DFT results

1. hafnium mononitride (11-20) in P6<sub>3</sub>mc, No. 186, 6.9 Å thin film: PBEsol D(E) averaged from about 0.2 eV below to about 0.2 eV above E<sub>F</sub> 0.467 states/eV per atom
2. α-quartz silicon dioxide (0001), 7.3 Å thin film: vdW-DF ionization energy 8.65 eV; vs expt.: SiO2 (amorphous): ionisation energy 9.4 eV
3. NaGeTaO<sub>5</sub> in C2/c, No. 15: MACE-MPA-0 (machine-learned potential) mean atomic volume 13.5 Å3/atom; vs expt.: volume 12.75 Å³/atom (diffraction)
4. B2 IrAl in Pm-3m: PBEsol (remark: doubtful) D(E) averaged from about 0.4 eV below to about 0.4 eV above E<sub>F</sub> 0.257 states/eV per atom
5. α-tungsten silicide, neutral H interstitial defect, biaxially strained by -2.4% in the (001) plane, cell of 27 atoms: PBE maximum host-atom displacement 0.149 Å
6. Co<sub>2</sub>Ni<sub>2</sub>Si<sub>7</sub>Ge in Fmm2, No. 42, Cu at the Si position (site 1 of 5), on 1 of 14 sublattice sites: LDA (remark: doubtful: it includes the strain energy of another functional's geometry) substitutional energy 1.19 eV
7. ordered Si<sub>0.5</sub>Ge<sub>0.5</sub> in Imm2, No. 44, neutral Si vacancy (site 4 of 5), 30-atom supercell, Ge-rich conditions: PET-OMat-S (machine-learned potential) energy of formation 3.12 eV
8. wurtzite zinc(II) sulfide, Au at the Zn position, Au doping level: 5.56%: revPBE (remark: doubtful: the moment doesn't fit the electron count, so bands are partly filled on this k-mesh) net μ<sub>spin</sub> per cell 0.832 μ_B, max. atomic spin moment m<sub>s</sub> 0.217 μ_B
9. 1T-hafnium disulphide, two-dimensional crystal, layer number N = 1: PBE electron affinity (EA) 5.24 eV
10. palladium(II) selenite, two-dimensional crystal: PBE ionization energy 5.43 eV
11. LiAg<sub>2</sub>Cd (110) in P4/mmm, No. 123, 6.8 Å thin film: PET-MAD-S 1.6 (machine-learned potential) surface formation energy 0.75 J m-2
12. elpasolite Na<sub>2</sub>LiAlH<sub>6</sub>, Pb at the Li position, on 1 of 4 sublattice sites: r²SCAN (remark: doubtful) net μ<sub>spin</sub> per cell 0.403 μ_B, max. atomic spin moment m<sub>s</sub> 0.046 μ_B
13. palladium diphosphide (001) in C2/c, No. 15, 9.9 Å thin film: PBEsol work function 5.07 eV
14. Hf<sub>3</sub>Ru<sub>2</sub> in P-3, No. 147: PBE D(E) averaged from about 0.4 eV below to about 0.4 eV above E<sub>F</sub> 0.835 states/eV per atom
15. nickel monosilicide (100) in Pmmn, No. 59, 8.8 Å thin film: r²SCAN+rVV10 surface formation energy 1.91 J m-2
16. B<sub>8</sub>N<sub>4</sub>AsP<sub>3</sub> in R3m, No. 160: PBEsol formation energy referenced to the R3m phases of B<sub>2</sub>NP and B<sub>2</sub>NAs 5.805 meV atom⁻¹
17. AgAu7 in Fm-3m, neutral Ag vacancy, 32-atom cell, Ag-rich: PBE energy of formation 0.55 eV
18. CrPCl in P3m1, No. 156, two-dimensional crystal, 2L: HSE06 max. atomic spin moment m<sub>s</sub> 2.914 μ_B
19. Mg<sub>2</sub>Hg<sub>2</sub>S<sub>3</sub>Se in R3m, No. 160: r²SCAN ΔH<sub>f</sub> -0.90 eV atom⁻¹
20. Ga2AlAs3 in Imm2, (100) surface, 4.0 Å film: PBE+D3(BJ) (remark: doubtful: it includes the strain energy of another functional's geometry) surface formation energy 0.74 J m-2
21. YSc<sub>2</sub>AlN<sub>4</sub> in Pmmm, No. 47: PBE calculated energy gap between occupied and unoccupied states 0.196 eV
22. Li2LaAl in Fm-3m, neutral Li vacancy, 32-atom cell: PBE D(E) averaged from about 0.4 eV below to about 0.4 eV above E<sub>F</sub> 0.516 states/eV per atom
23. SnBiSbTe<sub>4</sub> in R-3m, No. 166: rVV10 mean atomic volume 34.8 Å3/atom
24. In<sub>2</sub>GaAlO<sub>6</sub> (11-20) in R-3, No. 148, 7.9 Å thin film: PBE calculated smallest valence-to-conduction band gap at the same k-point 1.383 eV